Cu₂HgO₃ (space group R3̄m, #166) was studied in SevenNet-0 (machine-learned potential), where its elastic constant C44 equals 13.07 GPa, its Poisson's ratio (Hill average) equals 0.452, its longitudinal speed of sound in a polycrystal equals 4.322 km/s, its transverse speed of sound in a polycrystal equals 1.275 km/s and its elastic Debye temperature equals 189.4 K.

Within BEEF-vdW, AlNTi₂ (space group R3m, #160) (remark: doubtful: it includes the strain energy of another functional's geometry) is found to have a formation energy of -1.11 eV per atom.

Within HSE, CuPS₃ (space group P4₂/mnm, #136) (external pressure of 6 GPa) is found to have a computed smallest direct gap of 2.304 eV. In the lab, CuPS3 (P42/mnm) at ambient pressure shows a band gap of 2.2 eV (298 K, UV-vis diffuse reflectance).

Within r²SCAN, InS (space group Pnnm) (-3% biaxial strain in the (010) plane) is found to have an energy relative to the unstrained cell of 8.628 meV/atom and a mean in-plane stress, positive in tension of -1.956 GPa.

MgTaZn (space group P4/nmm, #129) was studied in GGA-PBEsol, where its Drude plasma energy (mean over directions) equals 4.509 eV, its Drude plasma energy (in the basal plane) equals 5.133 eV, its Drude plasma energy (along c) equals 2.883 eV, its resistivity times mean free path, ρλ (mean over directions) equals 15.44 10⁻¹⁶ Ω m², its resistivity times mean free path, ρλ (in the basal plane) equals 11.86 10⁻¹⁶ Ω m² and its resistivity times mean free path, ρλ (along c) equals 38.92 10⁻¹⁶ Ω m².

Cd₃HgS₃Te (space group R3m, #160) was studied in r²SCAN+rVV10, where its computed band gap equals 0.68 eV.

zinc indium selenide (ZnIn₂Se₄) (space group R3m, #160) was studied in r²SCAN+D3(BJ), where its computed smallest direct gap equals 0.339 eV. When ZnIn2Se4 (phase not stated) is measured, the smallest direct gap is 2.0 eV.

O₄SbSc (space group Cmmm, #65) (using the ScBiO₄ cell parameters) was studied in vdW-DF3-opt2, where its computed smallest direct gap equals 0.763 eV.